Computed values

[DFT-LDA] ordered Ta₂In₀.₅Ga₀.₅ (space group C2/m), biaxial ε_∥ = +2%, (001) plane: calculated band gap = 0.0 eV
[DFT (r2SCAN)] WZ InP, biaxial ε_∥ = -0.8%, (10-10) plane: calculated band gap = 1.2 eV; vs expt.: InP (P63mc): band gap = 1.42 eV (nanostructure, 300 K, photoluminescence)
[DD-r2SCANH] ordered BeZn₀.₅Hg₂.₅S₄ (space group C2): calculated band gap = 1.7 eV
[hybrid DFT (HSE06)] KZnP (space group P-6m2), in the unit cell of RbZnP: calculated band gap = 1.1 eV
[hybrid DFT (HSE06)] CsLiZrF₆ (space group P312): calculated band gap = 9.2 eV
[DFT (r2SCAN)] Ti3C2As (space group P63/mmc), -1% biaxial strain in the (10-10) plane: calculated band gap = 0.0 eV
[DFT (PBEsol)] Ta3NbFe4Co4Ga4 (space group P-43m), +3% biaxial strain in the (111) plane, other dimensions held: calculated band gap = 0.0 eV
[HSE06+D3(BJ)] MgSc₂S₄ (space group R-3m), under +3.6% shear between [11-20] and [1-100]: calculated band gap = 2.6 eV; vs expt.: unstrained MgSc2S4 (Fd-3m): band gap = 3.0 eV (powder, 300 K, optical)
[r2SCAN0] In₃Ga₃NP₄As (space group P1), biaxial ε_∥ = +0.75%, (010) plane: calculated band gap = 1.8 eV
[r2SCAN+SOC] Sc₃Pd₂GaSn₃ (space group P-6), in the unit cell of Sc₃Pd₂Al₃Ga: calculated band gap = 0.0 eV
[evGW@r2SCAN] Bi2Sb4O8BrCl (space group I4/mmm), on the lattice of In2Sb4O8BrCl: calculated band gap = 1.8 eV
[PBEsol+DMFT] Fe₅Ru₄Si₃ (space group Imm2): calculated band gap = 0.0 eV
[TM] Mo₈Al (space group C2/m): calculated band gap = 0.0 eV
[hybrid DFT (HSE06)] K₃Ag₂AuAs₂ (space group C2/m), biaxial ε_∥ = +2.4%, (001) plane: calculated band gap = 1.7 eV
[vdW-DF] PtCu3Al3 (space group R3m): calculated band gap = 0.0 eV
[RS-DDH] Zn₂CdS₃ (space group Cmc2₁): calculated band gap = 3.1 eV
[hybrid DFT (HSE06)] Pb5Hf3Ti2O15 (space group R3m), at 10 GPa: calculated band gap = 3.8 eV
[PBEsol+D3(BJ)] Sr4CaZn (space group P4/mmm): calculated band gap = 0.0 eV
[rVV10] C₇H₇BrN₂O (space group P-1): calculated band gap = 2.3 eV
[HSE06+D3(BJ)] C₂₀H₁₆Br₄FeS₈Se₈ (space group P-1), biaxial ε_∥ = -1.6%, (010) plane: calculated band gap = 0.0 eV
[evGW0@PBEsol] RuO₄ (space group C2/c): calculated band gap = 5.2 eV
[r2SCAN50] Bi₂TeO₆ (space group Cmce), biaxial ε_∥ = -1%, (100) plane: calculated band gap = 5.8 eV
[TPSS] SrNiBr6 (space group R-3): calculated band gap = 0.5 eV
[HSE06@PBE] chalcopyrite LiGaTe2 (space group I-42d): calculated band gap = 2.4 eV; vs expt.: band gap = 2.31 eV (chalcopyrite)
[hybrid DFT (HSE06)] VPt2Al4 (space group R-3m) (remark: not the ground state): calculated band gap = 0.0 eV
[hybrid DFT (HSE06)] Sc₂Hg₃Sb₄ (space group P-43m), uniaxial [110] strain of +3.6%: calculated band gap = 0.9 eV
[HISS] C₂₈H₁₆S₂ (space group P2₁/c): calculated band gap = 2.8 eV
[DFT (PBEsol)] In8P3Sb5 (space group Cm), Cm order with 54% unlike pairs: calculated band gap = 0.0 eV
[r2SCAN0] Ca₃Al₃Sn₂NbO₁₄ (space group P321): calculated band gap = 6.0 eV
[DFT-LDA] USn (space group R-3m), uniaxial [0001] strain of +1.6%: calculated band gap = 0.0 eV
[DD-r2SCANH+SOC] C4H7I2NS2 (space group Cc): calculated band gap = 4.0 eV
[HSE12s] Ti₃PtS₈ (space group R-3m), under 3 GPa pressure: calculated band gap = 0.7 eV